| compound | space group | system | theory | remark | highest zone-center phonon [cm⁻¹] | expt. |
|---|---|---|---|---|---|---|
| cubic zinc-blende aluminium nitride | - | using the GaN cell parameters | LAK | without LO-TO splitting | 567 | AlN (F-43m): highest zone-centre phonon 646 cm⁻¹ (film, infrared spectroscopic ellipsometry) |
| B2 GaRu | - | - | DFT-PBEsol | without LO-TO splitting | 223 | - |
| magnesium lead oxide (MgPbO2) | Amm2, No. 38 | - | MACE-MPA-0+D3(BJ) (machine-learned potential) | without LO-TO splitting | 495 | - |
| chalcopyrite cadmium silicon diphosphide | - | using the CdSiAs2 cell parameters | DFT-r2SCAN | without LO-TO splitting | 404 | - |
| scandium gallium nitride (ScGaN2) | P3m1, No. 156 | (11-20)-plane biaxial strain: +1.5% | DFT-PBEsol | without LO-TO splitting | 608 | - |
| calcium cadmium chloride (CaCdCl4) | - | two-dimensional structure, +3% in-plane uniaxial strain perpendicular to the shortest lattice vector | PET-OMat-S (machine-learned potential) | without LO-TO splitting | 260 | - |
| Zn3Ge2 | P4/mbm | - | PET-OMat-S (machine-learned potential) | without LO-TO splitting | 180 | - |
| B2 TiRu | Pm-3m | - | DFT-r2SCAN | without LO-TO splitting | 228 | - |
| A15 V3As | Pm-3n | +1.5% biaxial strain in the (110) plane, other dimensions held | DFT-r2SCAN | without LO-TO splitting | 304 | - |
| zinc-blende SiGe | F-43m | -1.6% biaxial strain in the (110) plane | PET-MAD-S 1.6 (machine-learned potential) | without LO-TO splitting | 427 | Si0.5Ge0.5 (diamond-type random alloy, Fd-3m): highest zone-centre phonon 490 cm⁻¹ (film, 300 K, Raman scattering) |
| wurtzite copper monochloride | P63mc, No. 186 | - | DFT-PBEsol | without LO-TO splitting | 274 | CuCl (F-43m): highest zone-centre phonon 173 cm⁻¹ (single crystal, 80 K, Raman) |
| GeSSe | - | two-dimensional structure, -1.2% in-plane uniaxial strain perpendicular to the shortest lattice vector | CHGNet 0.3.0 (machine-learned potential) | without LO-TO splitting | 309 | - |
| hafnium zirconium niobium silicide (HfZr2NbSi4) | Pmmm, No. 47 | - | PET-MAD-S 1.6 (machine-learned potential) | without LO-TO splitting | 346 | - |
| lanthanum scandium indium nitride (La2Sc2InN5) | C2/m, No. 12 | - | PET-OMat-S (machine-learned potential) | without LO-TO splitting | 549 | - |
| gallium aluminum antimonide (GaAlSb2) | R3m, No. 160 | - | DFT-r2SCAN | without LO-TO splitting | 322 | - |
| indium gallium aluminum antimonide (InGaAlSb3) | P63mc, No. 186 | - | PET-OMat-S (machine-learned potential) | without LO-TO splitting | 306 | - |